First-principles data

1. ZrSiO4 (F-43m), on the lattice of TiSiO4: GGA-PBE (remark: without LO-TO splitting) highest-frequency Γ mode without LO–TO splitting 1229 1/cm; vs measured: unstrained ZrSiO4 (zircon, tetragonal, I41/amd): highest zone-centre phonon = 1008 cm⁻¹ (Raman spectroscopy)
2. TiNiGe (Pnma, #62): GGA-PBEsol maximum first-shell bond length around nickel 2.957 Å
3. ZrTa3Si4 (Pmm2, #25): LDA (remark: doubtful: it relaxed to a cell whose proportions differ from the given one's by over 8%) cell volume per atom 15.7 Å³/atom
4. SnSi2Ge3 (P3m1, #156): GGA-PBEsol cell volume per atom 23.6 Å³/atom
5. Cu3Bi3Sn2 (P4mm, #99): GGA-PBE cell volume per atom 23.1 Å³/atom
6. Ti2V2Si3Ge (Pmm2, #25): PET-MAD-S 1.6 (machine-learned potential) cell volume per atom 14.2 Å³/atom
7. ErMnAs3 (Pbcm, #57): GGA-PBE cell length a 11.94 Å, unit-cell parameter b 5.655 Å, unit-cell edge length c 5.508 Å
8. SbSeS (C2/m, #12): optB88-vdW CBM effective mass 0.27 mₑ
9. TiHfPTe2, 2D form: GGA-PBEsol calculated band gap Eg 0.00 eV
10. FeBiCl (Pmn21): GGA-PBE average DOS within approximately ±0.2 eV of the Fermi level 0.752 states/eV per atom, degree of spin polarisation around EF -40.04 %, largest single-site spin moment (m_max) 2.389 Bohr magnetons
11. Pt3Zn3As2 (Pmm2, #25): MACE-MPA-0 (machine-learned potential) cell volume per atom 16.0 Å³/atom
12. PtPdAuIn (Pmm2, #25), (001)-plane biaxial strain: +1%: GGA-PBE cell volume per atom 17.4 Å³/atom